Computed values

Formula & Space group & Case & Method & Remark & Result & experiment \\
\hline
La2Cr3Si & P63/mmc & - & MACE-MPA-0 (machine-learned potential) & without LO-TO splitting & highest Γ-point phonon frequency 333 cm⁻¹ & - \\
Fe-Pt compound Fe$_7$Pt & Pmmm & - & hybrid DFT (HSE06) & - & DOS near E$_F$ (about ±0.2 eV) 0.320 states/eV per atom; spin polarisation in the vicinity of the Fermi level -33.90 %; largest single-site spin moment (m$_{max}$) 3.203 Bohr magnetons & - \\
magnesium zinc mercury arsenide (Mg$_4$ZnHgAs$_4$) & P3m1 & -4.5% [0001] uniaxial strain, lateral dimensions fixed & TPSS & - & calculated smallest direct gap 0.520 eV & - \\
copper selenide (Cu$_2$Se$_3$) & Cmcm & (010) plane strained biaxially by +2.4%, remaining dimensions unchanged & DFT (LDA) & - & DOS near E$_F$ (about ±0.2 eV) 0.525 states/eV per atom & - \\
Y$_2$WMoSi$_2$C & Cm & uniaxial strain ∥ [001]: +1% & SOGGA11 & - & atomic volume 18.1 Å3/atom & - \\
Cd$_5$Mg$_3$S$_7$Te & Cm & - & MACE-MPA-0 (machine-learned potential) & - & atomic volume 26.3 Å3/atom & - \\
Y-Ru compound YRu & P6$_3$/mmc & - & PBEsol+DMFT & - & highest long-lived on-site d-electron moment in the paramagnetic (PM) phase 0.038 Bohr magnetons; largest unscreened (instantaneous) d-shell local moment 1.466 Bohr magnetons; mass enhancement factor 1.089 & - \\
lanthanum nickel indium silicide (La$_2$Ni$_4$InSi$_3$) & P$\bar{4}$m2 & uniaxial strain ∥ [100]: -4.5% & CHGNet 0.3.0 (machine-learned potential) & - & atomic volume 17.1 Å3/atom & - \\
C$_6$H$_2$Ga$_2$Cl$_2$O$_4$ & P$\bar{1}$ & uniaxial strain ∥ [100]: -0.8% & HSE06+D3 & - & length of lattice vector a 4.718 Å; b 6.126 Å; c lattice constant 7.725 Å; density ρ 2.737 g/cm3; average nearest-neighbour interatomic distance 1.437 Å; d$_{min}$(Cl–first shell) 2.122 Å & - \\
2H-CuAlO$_2$ & - & shear strain of +2.25% between the [1$\bar{1}$00] and [0001] directions & PBEsol+D3(BJ) & - & ΔE vs. the undeformed cell 0.522 meV/atom; shear stress τ 0.764 GPa & - \\
β-Co & - & uniaxial strain ∥ [001]: -2% & DFT-PBEsol & - & atomic volume 10.4 Å3/atom & unstrained Co (Fm-3m): volume 11.17 Å³/atom (diffraction) \\
La3CuO6 & P2/m & - & r2SCAN+rVV10 & doubtful: it includes the strain energy of another functional's geometry & formation energy per atom -3.08 eV per atom & - \\
Mn-Pt-Pd-Ni compound Mn$_2$PtPdNi$_2$ & P4/mmm & - & v2-sregTM & - & DOS near E$_F$ (about ±0.2 eV) 0.691 states/eV per atom; spin polarisation in the vicinity of the Fermi level -43.17 %; largest single-site spin moment (m$_{max}$) 3.728 Bohr magnetons & - \\
U-Fe-Ga compound U$_2$Fe$_2$Ga & P4/mbm & - & PET-OMat-S (machine-learned potential) & - & atomic volume 16.6 Å3/atom & - \\
cadmium zinc selenide (CdZnSe$_2$) & P3m1 & -3.6% equibiaxial strain in (0001) & PBEsol+D3(BJ) & - & calculated E$_{gap}$ 0.56 eV & unstrained CdZnSe2 (alloy, F-43m): band gap 2.1 eV (experimental value quoted from Adachi's 2009 compilation) \\
MgSc2CSn & P4/mmm & - & DFT-PBEsol & - & bulk modulus K 98 GPa & - \\
gamma-MoC & P$\bar{6}$m2 & +0.75% equibiaxial strain in (0001) & HISS & - & calculated E$_{gap}$ 0.00 eV & unstrained MoC (phase not stated): band gap 0 eV (a metal, no gap) \\
Cu-Fe-Pt-Ni compound CuFe$_3$PtNi & Pmm2 & under 2.5 GPa & DFT (r2SCAN) & - & DOS near E$_F$ (about ±0.2 eV) 0.524 states/eV per atom; spin polarisation in the vicinity of the Fermi level -46.96 %; largest single-site spin moment (m$_{max}$) 2.965 Bohr magnetons & - \\
TaWSSe3 & P-3m1 & - & r2SCAN+D3(BJ) & - & DOS near E$_F$ (about ±0.4 eV) 0.316 states/eV per atom & - \\
NiPtGe4 & P21212 & - & DFT-PBEsol & - & atomic volume 16.3 Å3/atom & - \\
copper niobium selenide (CuNbSe$_3$) & R$\bar{3}$ & - & EV93 & - & DOS near E$_F$ (about ±0.2 eV) 0.350 states/eV per atom & - \\
C$_8$H$_{32}$B$_6$CrO$_2$ & P2$_1$/c & under 4.5 GPa & DD-PBE0 & not the ground state; doubtful: the run may have ended in a false, metastable or unconverged electronic or spin state & largest single-site spin moment (m$_{max}$) 1.967 Bohr magnetons & - \\
magnesium copper aluminum sulfide (Mg$_2$CuAlS$_4$) & I$\bar{4}$2m & - & DFT-PBEsol & - & frequency of the lowest Γ-point optical mode (negative values denote imaginary frequencies) 87.02 cm⁻¹ & - \\
Ga-Sn-Bi compound GaSnBi$_2$ & Fm$\bar{3}$m & - & DFT (LDA) & without LO-TO splitting & highest Γ-point phonon frequency 90 cm⁻¹ & - \\
Au2CdSiS3Se & Cm & - & PBEsol+D3(BJ) & - & effective mass of electrons 0.40 mₑ & - \\
Al$_6$TeSe$_2$S$_3$ & P3m1 & - & MACE-MPA-0+D3(BJ) (machine-learned potential) & - & G$_H$ 16.81 GPa; E$_{Hill}$ 43.10 GPa; C$_{11}$ 76.13 GPa; C$_{12}$ 25.38 GPa; C$_{13}$ 17.41 GPa; C$_{33}$ 40.56 GPa & - \\
CaTl2Se2O8 & R-3m & on the lattice of SrTl2Se2O8 & DFT-PBEsol & - & calculated E$_{gap}$ 3.49 eV & - \\
molybdenum thallium fluoride (MoTlF$_6$) & Fm$\bar{3}$m & - & DFT (r2SCAN) & - & formation energy per atom -2.53 eV per atom & - \\
Rb4ZrTiP4 & I222 & - & r2SCAN+SOC & - & atomic volume 33.4 Å3/atom & - \\
Sc-Ni-Co compound ScNi$_4$Co & F$\bar{4}$3m & - & DFT-PBEsol & - & formation energy per atom -0.19 eV per atom & - \\
silver copper fluoride (AgCuF$_3$) & Pm$\bar{3}$m & - & PBEsol+DMFT & - & calculated E$_{gap}$ 2.53 eV & - \\
cesium rubidium thallium iodide (Cs$_2$RbTl$_3$I$_6$) & C2/m & -3.6% equibiaxial strain in (001) & DFT (r2SCAN) & - & atomic volume 48.4 Å3/atom & - \\